Simulation summary

- PbI$_2$, nanosheet: rSCAN mean in-plane Young's modulus of the sheet 14.38 N/m
- PbSi$_5$Ge$_6$ (No. 156): PBE formation energy 0.13 eV/atom
- wurtzite Si$_{0.5}$Ge$_{0.5}$ (No. 186), +2.4% [11$\bar{2}$0] uniaxial strain: PBEsol volume 21.7 Å³/atom
- Co3Ni4Cu (P4mm), -2% uniaxial strain along [100]: EAM (force field) energy relative to the unstrained cell 3.152 meV/atom, uniaxial stress, positive in tension -4.703 GPa
- stannite Cu2CdSnSe4 (I-42m), -2.4% biaxial strain in the (001) plane: PBEsol volume 23.6 Å³/atom; vs experiment: unstrained Cu2CdSnSe4 (I-42m): volume = 24.26 Å³/atom (diffraction)
- ordered In$_{0.75}$Al$_{0.25}$P (No. 156): GFN1-xTB (tight binding) elastic constant C44 21.12 GPa
- Sc$_2$In$_3$AlN$_6$ (No. 8): LDA mean electron effective mass 0.16 m_e
- InGa3TeSe3 (P3m1), +1% uniaxial strain along [11-20]: r²SCAN+D4 volume 27.5 Å³/atom
- Ga$_2$NP (No. 6): PBEsol lattice constant a 6.072 Å, lattice constant b 3.505 Å, lattice constant c 11.59 Å, density 4.963 g/cm³, mean distance to the nearest neighbour 2.076 Å, β of the conventional cell 90.18 °
- AgLiNb$_2$O$_6$ (No. 146): WC (remark: doubtful) hole mass (harmonic mean over directions) 1.896 m_e
- BaSrTi$_2$O$_6$ (No. 6), -1.5% [100] uniaxial strain: PBE calculated smallest direct gap 2.537 eV; vs experiment: BaSrTi2O6 (alloy, Pm-3m): smallest direct gap = 3.96 eV (film, optical transmittance)
- GaS, nanosheet: r²SCAN+SOC electron affinity 3.50 eV